Task: estimate the vdW-DF2 result for Heusler Ni2TiGa in Fm-3m.
Answer: net magnetic moment μ 0.00 Bohr magnetons per atom

Task: estimate the r2SCANh result for monoclinic FePS3 in C2/m, #12.
Answer: net magnetic moment μ 0.80 Bohr magnetons per atom

Q: What does r2SCAN give for tetragonal ZrAu2 in I4/mmm, #139?
A: The net magnetic moment μ is 0.10 Bohr magnetons per atom.

Q: What does BEEF-vdW give for hcp Tb (remark: 4f moments left out)?
A: The net magnetic moment μ is 0.00 Bohr magnetons per atom.
In the lab, it shows a saturation moment per atom of 9.34 μB (low-temperature saturation magnetization).

Q: What does vdW-DF-cx give for orthorhombic EuCdGeS4 in Ama2, #40 (remark: in its own antiferromagnetic order)?
A: The net magnetic moment μ is 0.00 Bohr magnetons per atom.

Q: What does HSE06+D3 give for monoclinic Bi3FeMo2O12 (remark: D3 may have made this false; in its own antiferromagnetic order)?
A: The net magnetic moment μ is 0.00 Bohr magnetons per atom.

Task: estimate the rVV10 result for UAl3 in Pm-3m (remark: in its own antiferromagnetic order).
Answer: net magnetic moment μ 0.00 Bohr magnetons per atom

Q: What does rVV10 give for LaTi2Al20 in Fd-3m?
A: The net magnetic moment μ is 0.00 Bohr magnetons per atom.

Task: estimate the revPBE+D3 result for α-Cr (remark: in its own antiferromagnetic order).
Answer: net magnetic moment μ 0.00 Bohr magnetons per atom

Task: estimate the PBE result for MgCu2-type ZrV2.
Answer: net magnetic moment μ 0.00 Bohr magnetons per atom

Q: What does LDA give for A15 V3Si?
A: The net magnetic moment μ is 0.00 Bohr magnetons per atom.

Task: estimate the r2SCAN+D4 result for cementite (Fe3C).
Answer: net magnetic moment μ 1.73 Bohr magnetons per atom
In the lab, it shows a saturation moment per atom of 1.2 μB (cementite, 291 K, average per Fe atom at 18 C).

Q: What does PBE give for cubic Nb3Ir in Pm-3n, #223?
A: The net magnetic moment μ is 0.00 Bohr magnetons per atom.

Q: What does PBE+D3 give for Co2TiGa in Fm-3m?
A: The net magnetic moment μ is 0.25 Bohr magnetons per atom.
Experiment gives Co2TiGa (Fm-3m) a saturation moment per atom of 0.1875 μB.

Q: What does PBEsol give for garnet-type Co3Al2Si3O12 (remark: in its own antiferromagnetic order)?
A: The net magnetic moment μ is 0.00 Bohr magnetons per atom.

Q: What does PBE0 give for rhombohedral VCl3 in R-3, #148?
A: The net magnetic moment μ is 0.50 Bohr magnetons per atom.